Formula & Symmetry & Functional & Result & observed \\
\hline
Pt$_{2}$AuZn$_{2}$ & P4/mbm & r²SCAN & plasma energy ħω_p 6.64 eV; √⟨v_F²⟩ 10.1 ×10⁵ m/s; ρ$_{0}$ × λ 11.6 ×10⁻¹⁶ Ω m²; minimum plasma energy ħω_p 6.39 eV; ω$_{p}$,max 7.12 eV; electrical resistivity times electron mean free path (ρ·λ) for transport along the best axis 9.76 ×10⁻¹⁶ Ω m² & - \\
Hf$_{2}$BCl$_{2}$ & R$\bar{3}$m & r²SCAN+rVV10 & Im ε$_{inter}$ at ħω = 3 eV 2.3; Im ε$_{inter}$ at ħω = 5 eV 4.4 & - \\
Ba$_{8}$SnGe$_{2}$ & C2/m & r²SCAN & average volume per atom 44.2 Å³/atom & - \\
Nd$_{2}$Pd$_{3}$Ge$_{5}$ & Ibam & r²SCAN & optical dielectric constant (real part, 633 nm) -1.2; imaginary part of the relative permittivity at 633 nm 19 & - \\
VCrMn$_{2}$ & Fm$\bar{3}$m & r²SCAN & mean V Bader volume 12.1 Å3; mean Cr Bader volume 13.6 Å3; mean Mn Bader volume 14.8 Å3 & - \\
Na$_{2}$LiRuF$_{6}$ & P2$_{1}$/c & HSE & calculated band gap E$_{g}$ 2.74 eV & - \\
Mn$_{2}$NiZn & P4mm & r²SCAN & bulk resistivity times mean free path along the axis where the product is largest 189 ×10⁻¹⁶ Ω m² & - \\
Ba$_{4}$TeSe$_{3}$ & Pmmm & HSE & calculated band gap E$_{g}$ 2.55 eV & - \\
AlGeTe3 & Cmc21 & r²SCAN+rVV10 & Im ε$_{inter}$ at ħω = 3 eV 17; Im ε$_{inter}$ at ħω = 5 eV 10 & - \\
Rb$_{2}$SrBe$_{2}$H$_{8}$ & R$\bar{3}$m & r²SCAN+rVV10 shifted to the HSE06 gap & absorption threshold for vertical transitions at α = 1 μm⁻¹ 5.66 eV; calculated absorption edge offset above E$_{g}$ 0.26 eV; absorption threshold for vertical transitions at α = 10 μm⁻¹ 5.69 eV; α$_{direct}$ at λ = 589 nm 0.00 per μm; ideal PCE at 0.5 μm absorber thickness (direct transitions only) 0.0 % & - \\
K3Tl2AcO6 & C2/m & HSE & calculated band gap E$_{g}$ 2.11 eV & - \\
LaYAu$_{2}$Ga$_{2}$ & P$\bar{3}$m1 & r²SCAN & incompressibility 90 GPa & - \\
Ta$_{3}$SeBr$_{7}$ & P3m1 & r²SCAN+rVV10 shifted to the HSE06 gap & static refractive index n(0) 2.59; high-frequency relative permittivity 6.73; n(589 nm) 2.47; birefringence in the long-wavelength limit 0.312; 589 nm birefringence 0.434; absorption threshold for vertical transitions at α = 1 μm⁻¹ 1.52 eV & - \\
MgFe$_{6}$Ge$_{6}$ & P6/mmm & r²SCAN & average volume per atom 13.8 Å³/atom & volume = 13.76 Å³/atom (diffraction) \\
Ca$_{2}$Pd$_{2}$Al & Immm & r²SCAN & bulk resistivity times mean free path along the axis where the product is largest 34.2 ×10⁻¹⁶ Ω m² & - \\
ZnMoPoO$_{6}$ & P2$_{1}$2$_{1}$2 & r²SCAN+rVV10 shifted to the HSE06 gap & absorption threshold for vertical transitions at α = 1 μm⁻¹ 4.21 eV; calculated absorption edge offset above E$_{g}$ 0.17 eV; absorption threshold for vertical transitions at α = 10 μm⁻¹ 4.56 eV; α$_{direct}$ at λ = 589 nm 0.00 per μm; ideal PCE at 0.5 μm absorber thickness (direct transitions only) 0.0 % & - \\